Simulation summary

* AsBa2La2P [Imma]: rVV10 density of electronic states g(E) within roughly 0.4 eV on either side of the Fermi level 1.028 states/eV per atom
* O2W [I4/mmm]: rVV10 density of electronic states g(E) within roughly 0.4 eV on either side of the Fermi level 1.343 states/eV per atom, highest Gamma-point phonon wavenumber of the calculated cell 526.5 cm^-1
* Ge7Pb2Si [Imm2]: r2SCAN density of electronic states g(E) within roughly 0.4 eV on either side of the Fermi level 0.069 states/eV per atom, highest Gamma-point phonon wavenumber of the calculated cell 343.3 cm^-1
* Al3GeIn3Sc3Sn2 [P-1]: r²SCAN+SOC density of electronic states g(E) within roughly 0.4 eV on either side of the Fermi level 0.402 states/eV per atom
* Ta3AlC2 [P63/mmc]: PBEsol density of electronic states g(E) within roughly 0.4 eV on either side of the Fermi level 0.195 states/eV per atom
* CaYPt2 [C2]: BEEF-vdW density of electronic states g(E) within roughly 0.4 eV on either side of the Fermi level 0.473 states/eV per atom
* AlB2-type MnB2 [P6/mmm], +0.75% uniaxial strain along [1-100]: PBEsol density of electronic states g(E) within roughly 0.4 eV on either side of the Fermi level 0.269 states/eV per atom, highest Gamma-point phonon wavenumber of the calculated cell 896.7 cm^-1, largest atomic spin magnetic moment 2.137 μ_B, strain energy 0.672 meV atom⁻¹, uniaxial tensile stress (negative in compression) 4.001 GPa; vs measured: unstrained MnB2 (P6/mmm): ordered moment 2.6 μB (powder, for Mn, neutron diffraction)
* C2N3Nb6O [Cm], +2.4% biaxial strain parallel to (001), zero out-of-plane strain: r²SCAN+SOC density of electronic states g(E) within roughly 0.4 eV on either side of the Fermi level 0.153 states/eV per atom, strain energy 26.70 meV atom⁻¹, half-trace of the in-plane stress tensor (compression negative) 14.41 GPa
* hexagonal close-packed Zr: TM density of electronic states g(E) within roughly 0.4 eV on either side of the Fermi level 1.131 states/eV per atom
* SeSr9Te2 [C2/m], using the Ba9Te2Se cell parameters: r2SCAN density of electronic states g(E) within roughly 0.4 eV on either side of the Fermi level 0.901 states/eV per atom
* CoRh3S8 [R-3m]: v2-sregTM density of electronic states g(E) within roughly 0.4 eV on either side of the Fermi level 0.904 states/eV per atom
* MoS4Zr [Pmmn]: PBEsol density of electronic states g(E) within roughly 0.4 eV on either side of the Fermi level 0.595 states/eV per atom
* ScTi7 [P-6m2]: r2SCAN density of electronic states g(E) within roughly 0.4 eV on either side of the Fermi level 1.023 states/eV per atom, ΔH_mix from the P63/mmc end members Ti and Sc 29.66 meV atom⁻¹
* CaCuSb [P4/nmm]: HSE06 density of electronic states g(E) within roughly 0.4 eV on either side of the Fermi level 0.060 states/eV per atom
* Al8Cu2RhTi [P422]: optB88-vdW density of electronic states g(E) within roughly 0.4 eV on either side of the Fermi level 0.498 states/eV per atom
* BaNi4Si4Sr3 [I4mm], at 1 GPa: r²SCAN+SOC density of electronic states g(E) within roughly 0.4 eV on either side of the Fermi level 0.638 states/eV per atom